Computed values

Sc2Ni4AlSi3 [P-4m2] by BEEF-vdW → formation energy from the elements -0.72 eV per atom
Ba2GeTe3 [P-3m1] by mBEEF (remark: doubtful) → orientationally averaged effective hole mass (harmonic average) 1.637 m_0
PoCl2 [P4/mmm], started as Pmmm by PBEsol → atomic volume 27.1 A^3/atom; vs measured: PoCl2 (Pmmm): volume = 23.77 Å³/atom (diffraction)
Zr4Pd5In [P4/mmm], +2% uniaxial strain along [110] by MACE-MPA-0 (machine-learned potential) → atomic volume 19.0 A^3/atom
UIr [P21/c], +3% [010] uniaxial strain by PBEsol → a-axis lattice constant 5.532 angstrom, unit-cell edge length b 10.55 angstrom, unit-cell edge length c 5.478 angstrom, calculated density 18.10 g/cc, mean nearest-neighbour distance 2.751 angstrom, minimum first-shell coordination distance d_min of U 2.741 angstrom; vs measured: UIr (P21/c): b = 10.59 Å (on the paper's own axes)
TlInAl2Po4 [I422] by PBEsol → atomic volume 31.1 A^3/atom
CsHBr2 [I4/mcm] by SG4 → me* 0.36 m_0
C6H10Cl4N4Pd [P-1] by rVV10 → K0 15 GPa